Simulation summary

Task: estimate the r²SCAN result for Mg2GaBiO6 (space group R3) (-4.5% biaxial strain in the (10-10) plane).
Answer: static dielectric constant 12.2

Task: estimate the PBEsol result for Al2InN3 (space group No. 44) ((010) in-plane biaxial strain of -0.5%).
Answer: E_strained − E_unstrained 0.764 meV atom⁻¹ and mean in-plane stress σ_∥ (positive = tensile) -1.843 GPa

Task: estimate the HISS result for potassium metaaluminate (space group No. 33).
Answer: volume 14.4 Å3/atom
Experiment gives KAlO2 (Pbca) a volume of 14.35 Å³/atom (300 K, diffraction).

Task: estimate the r²SCAN result for Sc4Se5S (space group Fdd2) (remark: doubtful).
Answer: static dielectric constant 21.2

Q: What does r²SCAN give for BaF8Pb2Ra (space group No. 123)?
A: The volume is 19.0 Å3/atom.

Q: What does PET-OMat-S (machine-learned potential) give for VFeO3 (space group R3c)?
A: The bulk modulus B_0 is 184 GPa.

Task: estimate the HSEsol result for Au2MgSi2Sr (space group No. 164) (keeping the SrMgCu2Si2 lattice) (remark: without LO-TO splitting).
Answer: highest-frequency Γ mode without LO–TO splitting 357 cm^-1

Q: What does PET-MAD-S 1.6+D3(BJ) (machine-learned potential) give for RbTaF6 (space group Fm-3m) (+2% uniaxial strain along [111])?
A: The volume is 25.9 Å3/atom.

Q: What does PBEsol give for C2SnZr (space group No. 156) (remark: doubtful)?
A: The harmonic mean of the directional hole effective masses is 1.480 mₑ.

Q: What does GW (G₀W₀@HSE06) give for ordered Sc0.625Al0.375N (space group No. 47)?
A: The calculated band gap E_g is 1.68 eV.

Q: What does r²SCAN give for MnAlIn (space group Imma) (remark: not the ground state)?
A: The In–neighbour distance averaged over the 10 closest atoms is 2.935 Å.

Q: What does PBEsol+D3 give for Ba3In4O9 (space group R32)?
A: The volume is 15.4 Å3/atom.

Task: estimate the PBEsol result for ordered Hg0.75Zn0.25Se (space group No. 121).
Answer: volume 27.0 Å3/atom

Q: What does LDA give for ordered InSb0.5As0.5 (space group No. 115)?
A: The volume is 30.5 Å3/atom.

Task: estimate the PBEsol result for CdSb2 (space group No. 98) ((110) in-plane biaxial strain of -0.75%).
Answer: volume 30.3 Å3/atom

Q: What does PBEsol give for AsO4P (space group No. 63)?
A: The calculated lowest direct band-gap energy E_dir is 4.176 eV.

Task: estimate the TM result for ordered SrAs0.25P2.75 (space group No. 1).
Answer: ΔH_f -0.66 eV per atom

Q: What does HSE06 give for Pt6TaW (space group No. 187)?
A: The DOS within ~0.2 eV of E_F is 0.288 states/eV per atom.

Q: What does SCAN give for AuCrZr2 (space group No. 225) (remark: doubtful: a missing or small moment may come from starting with too little spin, or none)?
A: The DOS within ~0.2 eV of E_F is 0.970 states/eV per atom and the avg. Fermi velocity v_F is 3.093 10⁵ m/s.

Task: estimate the PBEsol result for Ti6ZnSn (space group Pm-3) (on the lattice of Ti6ZnGa).
Answer: DOS within ~0.2 eV of E_F 1.135 states/eV per atom

Q: What does PBEsol give for BeMgCd2Te4 (space group P-42m)?
A: The volume is 30.5 Å3/atom.

Task: estimate the r²SCAN result for GeSi4 (space group C2/m).
Answer: unit cell dimension a 12.86 Å, cell length b 3.879 Å, lattice constant c 9.497 Å, D_calc 2.981 g cm⁻³, average nearest-neighbor distance ⟨d_NN⟩ 2.362 Å and β (conventional cell) 119.5 degrees

Q: What does r²SCAN give for Bi2Cs2O5 (space group No. 1) (uniaxial [100] strain of -2.25%, laterally clamped) (remark: doubtful: this method may have relaxed the cell to another structure than the given one)?
A: The lowest zone-center optical phonon frequency (negative if imaginary) is 50.37 cm^-1 and the mean electronic dielectric constant ε_∞ is 3.671.

Task: estimate the HSE06 result for MoIrAl (space group Imma).
Answer: ΔH_f -0.40 eV per atom

Task: estimate the HSE06 result for AuIn4Pd (space group No. 123).
Answer: DOS within ~0.2 eV of E_F 0.289 states/eV per atom

Q: What does PBEsol give for AgCo4Sn (space group No. 216)?
A: The net spin moment is 0.99 μB per atom.

Task: estimate the r²SCAN result for AlGe5Ni4Rh2 (space group No. 139).
Answer: volume 12.9 Å3/atom

Q: What does TASK give for MnFePt2Ni4 (space group C222)?
A: The net spin moment is 1.35 μB per atom.

Q: What does r²SCAN+D3(BJ) give for HfSnPt2Se8 (space group P2/m) (-2.4% uniaxial strain along [100])?
A: The maximum distance from Se to its first-shell neighbors is 2.689 Å and the mean strain normal to the load axis is 0.694 %.

Task: estimate the PBEsol result for distrontium germanide (space group No. 225).
Answer: calculated lowest direct band-gap energy E_dir 0.257 eV

Task: estimate the r²SCAN result for CaZr2Ir2 (space group I4/mmm).
Answer: volume 22.4 Å3/atom

Q: What does PBEsol give for Cr2Pt3 (space group No. 139)?
A: The bulk modulus B_0 is 281 GPa.